Computed values

compound & symmetry & system & theory & result & measured \\
\hline
BiBr3 & - & sheet & HSE06@PBE & theoretical bandgap 3.81 eV & - \\
MoW3S2Se6 & - & sheet, -1% biaxial strain in its plane & DFT-PBEsol & hole conductivity effective mass (directional harmonic mean) 0.508 m_0; strain energy per atom 3.191 meV atom⁻¹; average in-plane stress (tensile positive) -1.637 N/m & - \\
inverse Heusler Fe$_2$NiSi & - & - & revTPSS & net magnetization 1.22 Bohr magnetons per atom & saturation moment per atom 1.025 μB (inverse Heusler, Hg2CuTi type, SQUID magnetometry) \\
Ti2Pt3S2Se8 & P-3m1 & on the lattice of Zr2Pt3S2Se8 & PBE+D3(BJ) & mean NN distance 2.520 Å; average distance from the Ti site to its 6 nearest neighbors 2.552 Å & - \\
LuYAl2O6 & Imm2 & - & r²SCAN+D3(BJ) & theoretical minimum direct band gap 5.143 eV & - \\
NaI & Fm-3m & +2.4% biaxial strain in the (110) plane, other dimensions held & HSE06@PBE & theoretical bandgap 4.46 eV & unstrained NaI (Fm-3m): band gap 5.9 eV \\
calcium strontium zirconium oxide (CaSrZr$_2$O$_6$) & Amm2 & - & vdW-DF2 & hole conductivity effective mass (directional harmonic mean) 1.701 m_0 & - \\
4H-ZnSe & - & - & LAK & theoretical minimum direct band gap 2.446 eV & ZnSe (F-43m): band gap 2.82 eV \\